First-principles data

HSE06 hybrid DFT gives the (100) NiCo3Mn4 surface (I4/mmm) (4.0 Å thick) (remark: doubtful) a spin polarisation near the Fermi level of 68.27 %.
r2SCAN meta-GGA predicts that the (100) surface of V5Pd7 (C2/m) (4.1 Å film) has a spin polarisation near the Fermi level of 31.00 % and a largest spin moment on one atom of 2.342 μB.
HSE12 gives neutral Cu on the Sb site (Cu_Sb) in CuEuSb (P63/mmc) (24 atoms/cell) a spin polarisation near the Fermi level of 48.11 %, a net spin moment of the cell of 56.85 μB and a largest spin moment on one atom of 6.993 μB.
r2SCAN+D3(BJ)-ATM gives TiVO4 (Pmma) a spin polarisation near the Fermi level of 99.53 % and a largest spin moment on one atom of 0.911 μB.
DFT (PBEsol) predicts that Nb2Cu3O8 (P-1) (remark: not the ground state; doubtful: the moment doesn't fit the electron count, so bands are partly filled on this k-mesh) has a spin polarisation near the Fermi level of -8.53 % and a largest spin moment on one atom of 0.541 μB. In experiments on it, the ordered moment is 0.69 μB (triclinic, polar helicoidal magnetic phase, powder, for Cu, 1.6 K).
DFT (PBEsol) gives a neutral Li interstitial defect (Li_i) in half-Heusler SnAuEr (24 atoms/cell) a spin polarisation near the Fermi level of -85.13 %, a net spin moment of the cell of 21.21 μB and a largest spin moment on one atom of 2.584 μB.
DFT (PBEsol) predicts that In4MnMgSe8 (R3m) has a spin polarisation near the Fermi level of 47.29 % and a largest spin moment on one atom of 4.024 μB.
r2SCAN+D3(BJ)-ATM gives a S substitutional on O (S_O) (next to 1 Nb and 2 V) in NbVO4 (I-4m2) (1 out of 20) a spin polarisation near the Fermi level of 86.71 %, a net spin moment of the cell of 9.758 μB and a largest spin moment on one atom of 1.576 μB.